Calculated properties

At the r²SCAN level, hexagonal Rb2C3O3 (space group P-62m) shows a D_calc of 3.05 g cm⁻³, a ΔE vs. competing phases of 421 meV/atom and an atomisation energy per atom of 5.10 eV atom⁻¹.
According to r²SCAN+rVV10, rhombohedral Au3ScCl6 (space group R-3) has a V/N of 23.9 Å^3/atom.
According to PBEsol, tetragonal ThCoGe3 (space group I4mm) has a ΔHf of -0.62 eV atom⁻¹.
According to PBEsol, monoclinic SbBO3 (space group P21/c) has an optical dielectric constant of 3.81, a lowest zone-centre optical mode frequency of 41 cm-1, a maximum phonon frequency ω_max at Γ (with NAC) of 1444 cm-1 and a mean polar phonon frequency of 102 cm-1.
According to r²SCAN, rhombohedral Ag3AsBr6 (space group R-3) (remark: without LO-TO splitting) has a highest Γ-point phonon frequency of 160 cm-1.
According to r²SCAN, rock salt YN has a V/N of 14.7 Å^3/atom. When YN (Fm-3m) is measured, the volume is 14.50 Å³/atom (diffraction).
At the r²SCAN+rVV10 level, orthorhombic LiAu2I3 (space group C2221) shows a V/N of 32.2 Å^3/atom.
At the r²SCAN+rVV10 level, orthorhombic BaZrO3 (space group Imma) shows a net spin moment of 0.00 μ_B/atom.
According to r²SCAN, tetragonal Sc2ZrSi2 (space group P4/mbm) has a net spin moment of 0.00 μ_B/atom.
At the r²SCAN level, tetragonal CaSn2Sb2Te (space group P4/nmm) shows an integrated solar absorptance A_sol of an optically flat surface of 26 %, a −ε′/ε″ (532 nm) of 0.86, a reflectance R at λ = 532 nm of 73 %, a daylight transmittance at a film thickness of 10 nm of 21 %, a polarization-dependent reflectance difference (532 nm) of 5 points and a second-largest principal plasma energy ħω_p as a fraction of the largest of 1.
According to linear response in PBEsol, cubic Sc3Mg5 (space group Im-3m) has an electron-phonon coupling parameter λel-ph of 0.30.
According to r²SCAN, orthorhombic PaNiGa2 (space group Cmcm) has a site magnetic moment (max.) of 0.41 μ_B, a magnetisation μ0M of 0.13 T, a magnitude of the spin polarisation P at the Fermi energy of 57 % and an energetic preference for ferromagnetism over the lowest-lying alternative ordering of 4 meV per magnetic atom.
According to r²SCAN, triclinic NaSbBr2F2 (space group P1) has a ΔHf of -1.81 eV atom⁻¹.
According to DD-r²SCANH with spin-orbit coupling, NbSBr2 (space group C2) has a DD-r2SCANH minimum direct gap minus fundamental gap of 0.05 eV.
According to r²SCAN, Zr2In2Pb5C (space group R-3m) has a V/N of 25.0 Å^3/atom.
At the HSE06 level, TlLaO2 (space group R-3m) shows a V/N of 19.4 Å^3/atom.
According to r²SCAN, Li6Co7Al16 (space group Fm-3m) has an integrated solar absorptance A_sol of an optically flat surface of 46 %, a −ε′/ε″ (633 nm) of 0.00, a reflectance R at λ = 633 nm of 40 %, a daylight transmittance at a film thickness of 10 nm of 40 %, a polarization-dependent reflectance difference (633 nm) of 0 points and a second-largest principal plasma energy ħω_p as a fraction of the largest of 1.
At the a learned potential, on a structure that the potential relaxed and DFT didn't level, cubic Ca3Sc2Ti3O12 (space group Ia-3d) shows a mean atomic volume of the structure optimised with a machine-learned potential and not with DFT of 12.62 Å^3/atom, a formation energy from a machine-learning potential on its own relaxed structure without DFT relaxation of -3.568 eV atom⁻¹ and a machine-learned force field energy above the hull of competing phases (MLFF-optimised geometry, not optimised by DFT) of 11 meV/atom.
According to r²SCAN, tetragonal IrBeAl (space group P4/nmm) has a net spin moment of 0.00 μ_B/atom.
According to r²SCAN+rVV10, rhombohedral LiMg4Sb3 (space group R-3m) has a calculated minimum direct energy gap of 1.67 eV.
At the r²SCAN+rVV10 level, tetragonal Cs2SnH2F4 (space group I4/mmm) shows a ΔHf of -2.13 eV atom⁻¹.
According to HSE06, hexagonal Zr5Sb3I (space group P63/mcm) has a calculated band gap of 0.00 eV.
At the r²SCAN+rVV10 level, Rb2CO3 (space group P21/c) shows a D_calc of 3.71 g cm⁻³, a ΔE vs. competing phases of -292 meV/atom and an atomisation energy per atom of 4.92 eV atom⁻¹. Measurements on Rb2CO3 (P21/c) find a density of 3.468 g/cm³.
At the PBEsol level, cubic Y2MgSn (space group Fm-3m) shows a calculated band gap of 0.00 eV.
At the r²SCAN level, orthorhombic Li5ReN4 (space group Pmmn) shows a V/N of 10.7 Å^3/atom.
At the Boltzmann equation in r²SCAN+rVV10 level, trigonal TmPtOS2Cl (space group P-3m1) (temperature: 300) shows an average relative linewidth ⟨Γ/ω⟩ at 300 K from the r2SCAN phonon Boltzmann equation of 0.5 % and a coherence fraction κC/(κP + κC) at 300 K from r2SCAN BTE calculations of 0.0 %.
At the r²SCAN level, triclinic SnMoO3F2 (space group P1) shows a D_calc of 4.53 g cm⁻³, a ΔE vs. competing phases of 95 meV/atom and an atomisation energy per atom of 4.92 eV atom⁻¹.
At the PBEsol level, SrNi2GeSi (space group I4mm) shows an electrical resistivity due to phonon scattering at 300 K along the least resistive direction of 25.03 uOhm cm, an electrical resistivity anisotropy ratio (max/min) of 1.06, an electron-phonon resistivity at 77 K in the Ziman approximation of 4.97 uOhm cm, a phonon-limited (1/ρ)(dρ/dT) at T = 300 K of 0.35 % per K, a τ_Drude(300 K) of 6.9 fs and a ħω_p (PBEsol) of 5.22 eV.
At the r²SCAN level, Nb3Re (space group P4/mmm) shows a calculated band gap of 0.00 eV.
At the PBEsol, from the optical spectrum level, trigonal Pd2GaAl2 (space group P-3m1) (wavelength: 633, thickness: 10) shows a Drude plasma frequency of 5.91 eV.
According to crystal optics for second-harmonic generation (r²SCAN+rVV10's bands, shifted to HSE06's gap), rhombohedral PN2H (space group R3) (wavelength: 532) has an optical anisotropy Δn (532 nm) of 0.052 and a shortest phase-matching SHG output wavelength of 362 nm.
According to r²SCAN+rVV10, SbCl2F (space group P-1) (remark: without LO-TO splitting) has a highest Γ-point phonon frequency of 494 cm-1.